Calculated properties

1. Mg3Ag13 (#99), -2% isotropic strain within the (001) plane: PBEsol mean in-plane stress, positive in tension -2.313 GPa
2. Ba3CdF8 (#6), -1.2% [100] uniaxial strain: SevenNet-l3i5 (machine-learned potential) volume 17.5 Å³/atom
3. hcp cobalt: revPBE (remark: doubtful) mean Fermi velocity 3.267 10⁵ m/s
4. TaNbCN (#6), +1% isotropic strain within the (001) plane: PW91 density of states within about 0.2 eV of the Fermi level 0.567 states/eV per atom, energy relative to the unstrained cell 4.816 meV/atom, mean in-plane stress, positive in tension 6.657 GPa
5. gallium(II) telluride, 2D sheet, in-plane εxx = εyy = +1.2%: PBEsol lowest optical phonon at the zone centre (negative if imaginary) 41.26 cm⁻¹
6. RuNiSi2 (#4), +1.6% isotropic strain within the (100) plane: PET-OMat-S (machine-learned potential) energy relative to the unstrained cell 6.508 meV/atom, mean in-plane stress, positive in tension 5.113 GPa
7. ordered Zr0.5Ti0.5O2 (#119), -2% isotropic strain within the (001) plane: rigid-ion Morse (force field) volume 12.7 Å³/atom
8. Mg2AsCl (#160), in the Mg2PCl lattice: PBE+D3(BJ) (remark: without LO-TO splitting) highest zone-center phonon 368 cm-1
9. InAg3O2 (Cmce): PBEsol lattice constant a 6.272 Å, lattice constant b 7.765 Å, lattice constant c 9.118 Å, density 7.036 g/cm³, mean distance to the nearest neighbour 2.090 Å, shortest distance from Ag to its first shell of neighbours 2.046 Å
10. rhombohedral Al4C3 (R-3m), +3.6% biaxial strain in the (11-20) plane: PBE (remark: without LO-TO splitting) highest zone-center phonon 757 cm-1 [measured: Al4C3 (R-3m): highest zone-centre phonon = 864 cm⁻¹ (the highest of six Raman-active modes, at room temperature, by Raman spectroscopy, on a powder)]
11. In5AlAs2Sb4 (P3m1): PBE formation energy -0.15 eV/atom
12. ZnSnO2 (#107): PBE lattice constant a 3.835 Å, lattice constant c 8.970 Å, density 5.439 g/cm³, mean distance to the nearest neighbour 2.114 Å